We ran MACE-MPA-0 (machine-learned potential) on tetragonal lead(II) titanate [P4mm, tetragonal] (+3% biaxial strain in the (110) plane) (remark: doubtful: it relaxed to a cell whose proportions differ from the given one's by over 8%) and found that its average volume per atom is 15.1 Å3/atom. Experiment gives unstrained PbTiO3 (P4mm) a volume of 12.67 Å³/atom (158 K, diffraction).
When ZnAl2Se4 [I-42m] (+2% biaxial strain in the (110) plane) is calculated with DFT (PBEsol), the average volume per atom is 24.2 Å3/atom. When unstrained ZnAl2Se4 (I-4) is measured, the volume is 23.58 Å³/atom (diffraction).
When CuNiO2 [C2/m] (+1% biaxial strain in the (001) plane) is calculated with N12, the average volume per atom is 9.3 Å3/atom.
When VRuCoSi3 [R3m] (at 3 GPa) is calculated with SevenNet-l3i5 (machine-learned potential), the average volume per atom is 13.8 Å3/atom.
We ran r2SCAN meta-GGA on HfTiO4 (hafnium titanate) [I4_1md, tetragonal] and found that its average volume per atom is 11.5 Å3/atom.
When CaAg5 [F-43m] is calculated with r2SCAN meta-GGA, the average volume per atom is 19.9 Å3/atom.
When Ta3N2 [R-3c, rhombohedral] is calculated with DFT-LDA, the average volume per atom is 12.0 Å3/atom.
When VY2AsO8 [I-4m2, tetragonal] is calculated with DFT (PBEsol), the average volume per atom is 13.1 Å3/atom.